Computed values

At the DFT-PBEsol level, ordered Sn₀.₅Ge₀.₂₅Si₀.₂₅O₂ (space group C2) shows an atomic volume of 15.8 Å^3/atom.

According to DFT-PBEsol, HfTiCrN₃ (space group Imm2) (biaxially strained by +1% in the (001) plane) has a net magnetization of 0.34 μB per atom.

According to optB86b-vdW, TaNbSi2 (space group R-3m) has an electronic density of states near the Fermi level (within about 0.2 eV) of 0.644 states/eV per atom and an average Fermi velocity of 4.848 10⁵ m/s.

At the MACE-MPA-0 (machine-learned potential) level, ordered Hf₀.₅Zr₀.₅O₂ (space group P4/mmm) shows a ΔH_f of -3.55 eV/atom.

At the PBE0+D3(BJ)-ATM level, Al₂YLaO₆ (space group R32) (uniaxially strained by +3.6% along [112̄0]) (remark: doubtful: the cells may differ in a second way, such as a distortion that only some of them made, so their differences needn't come from the stated change) shows a theoretical direct band gap of 6.679 eV.

According to rev-vdW-DF2, Ga2AsCl (space group Pmn21) (+2.25% shear strain between [001] and [010]) has an electronic density of states near the Fermi level (within about 0.2 eV) of 0.055 states/eV per atom.

According to DFT-PBE, AuNaClBr (space group R3m) has a conduction-band effective mass of 0.17 m_e.

At the DFT (LDA) level, SnS2 (space group I-42d) shows an E − E(P63mc) of 154.6 meV atom⁻¹.

According to DFT-HSE06, AlGa₃TlAs₅ (space group R3m) (same cell size and shape as TlGa₃AlP₅) has a theoretical band-gap energy of 0.95 eV.

According to DFT-PBEsol, ordered Sn₀.₂₅Si₁.₇₅GeC (space group P3m1) has a cell length a of 3.529 Å, a lattice constant c of 23.70 Å, a theoretical density of 4.246 g/cc, a ⟨d_NN⟩ of 2.067 Å, a minimum first-shell distance around Ge of 2.274 Å and a longest Ge bond length in the first coordination shell of 2.385 Å.

At the DFT-r2SCAN level, GaInS₃ (space group R3c) (biaxially strained by -1.5% in the (0001) plane) shows a cell length a of 6.290 Å, a lattice constant c of 17.35 Å, a theoretical density of 4.705 g/cc, a ⟨d_NN⟩ of 2.400 Å, a minimum first-shell distance around Ga of 2.366 Å and a longest Ga bond length in the first coordination shell of 2.611 Å.

According to DFT-r2SCAN, VScPb₂O₆ (space group P4/mmm) (remark: doubtful: it includes the strain energy of another functional's geometry) has a ΔH_f of -2.25 eV/atom.

At the DFT (LDA) level, PbO (space group Pmn2₁) (same cell size and shape as SnO) shows a conduction-band effective mass of 0.24 m_e.

According to DFT-PBE, rhombohedral FeF3 (space group R-3c) has an atomic volume of 14.3 Å^3/atom. In the lab, it shows a volume of 12.98 Å³/atom (diffraction).

At the DFT-r2SCAN level, ordered Cd₀.₅Zn₀.₅S (space group F4̄3m) (remark: doubtful: it includes the strain energy of another functional's geometry) shows a relative energy E_rel (reference: P4̄m2 ordering) of 17.67 meV atom⁻¹.

At the HSE03 level, ordered SrZr₀.₅Ti₀.₅O₃ (space group Fm3̄m) shows a theoretical direct band gap of 3.730 eV.

According to DFT-PBEsol, rock salt HfC (space group Fm3̄m) (remark: without LO-TO splitting) has a maximum zone-center phonon frequency (no LO-TO splitting) of 461 cm^-1.

According to DFT-PBEsol, CSiO₄ (space group I4₁md) has a reciprocal of the direction-averaged inverse hole effective mass of 2.105 m_e.

According to DFT-HSE06, SnHf₃O₈ (space group I4̄2m) has a theoretical band-gap energy of 5.37 eV.

At the DFT-PBE level, CuCo₂Ru₃ (space group Pm) (ε = -3% along [010], all other strain components zero) shows an electronic density of states near the Fermi level (within about 0.2 eV) of 1.261 states/eV per atom, a spin polarisation of the electronic states near the Fermi level of -18.98 %, a maximum local spin moment of 1.293 Bohr magnetons, an E_strained − E_unstrained of 14.69 meV atom⁻¹ and a uniaxial stress σ (positive in tension) of -13.20 GPa.

At the DFT (LDA) level, ordered W₀.₅Mo₀.₅S₁.₅Se₀.₅ (space group P3m1) (shear strain of +6.75% between the [11̄00] and [112̄0] directions) shows a theoretical direct band gap of 1.585 eV.

According to DFT-PBE, VHf₂CN₂ (space group Immm) (remark: doubtful) has an electronic density of states near the Fermi level (within about 0.2 eV) of 0.457 states/eV per atom.

According to DFT-r2SCAN, BaPbGe2O6 (space group P4/mmm) has a ΔH_f of -1.89 eV/atom.

At the DFT-PBE level, W2TiVO8 (space group Immm) (remark: not the ground state) shows a K_0 of 220 GPa.